In the lab, AgBiP2Se6 (R-3) shows a volume of 25.30 Å³/atom (293 K, diffraction). Within MS2, rhombohedral AgBiP2Se6 [R-3] is found to have a volume of 27.2 Å³ per atom.
Within MS2, filled skutterudite CeFe4P12 [Im-3] is found to have a volume of 13.7 Å³ per atom.